1. Ru3SiGe4 in P3m1, (0001)-plane biaxial strain: -1.5%: PET-OMat-S (machine-learned potential) atomic volume 17.8 Å³/atom
2. bronze-phase titanium dioxide, (001)-plane biaxial strain: +3%: Buckingham (force field) atomic volume 12.5 Å³/atom; vs experimental value: unstrained TiO2 (P42/mnm): volume = 10.41 Å³/atom (diffraction)
3. Hf2ZrNbO8 in P-4m2: MACE-MPA-0 (machine-learned potential) atomic volume 11.3 Å³/atom
4. B2 ScAg: rev-vdW-DF2 atomic volume 19.9 Å³/atom; vs experimental value: volume = 19.86 Å³/atom (diffraction)
5. Hf3ZrS7Se in Cm: PET-OMat-S+D3(BJ) (machine-learned potential) atomic volume 22.0 Å³/atom
6. FeCoAl2As2 in R-3m, (11-20)-plane biaxial strain: +2%: DFT-PBE atomic volume 15.3 Å³/atom
7. cubic HfO2 in Fm-3m: DFT-PBE atomic volume 10.7 Å³/atom; vs experimental value: volume = 11.15 Å³/atom (diffraction)
8. ordered CoGe0.25Si0.75 in R3: SevenNet-0 (machine-learned potential) atomic volume 11.2 Å³/atom
9. ordered Cd0.5Zn0.5S in P-4m2: DFT-PBEsol atomic volume 22.2 Å³/atom
10. ordered Sn0.25Si0.25Ge0.5 in P3m1, -2.4% strain applied along the [11-20] axis: DFT-PBE atomic volume 25.6 Å³/atom
11. InAlS3 in P6_3/mmc: DFT (LDA) atomic volume 20.0 Å³/atom
12. chromium tantalate in Cmmm: MACE-MPA-0 (machine-learned potential) atomic volume 11.3 Å³/atom
13. ZrV2N3 in P-3m1: DFT-PBEsol atomic volume 9.5 Å³/atom
14. MgGd2Ge2 in P4/mbm: DFT-PBEsol atomic volume 22.2 Å³/atom; vs experimental value: volume = 22.77 Å³/atom (diffraction)
15. HfTiVN3 in P-3m1, ordered P-3m1 structure with 33% unlike-atom pairs: DFT (r2SCAN) atomic volume 10.0 Å³/atom
16. RuFe2Pd in P4/mmm, at 2 GPa: DFT (r2SCAN) (remark: doubtful) atomic volume 13.5 Å³/atom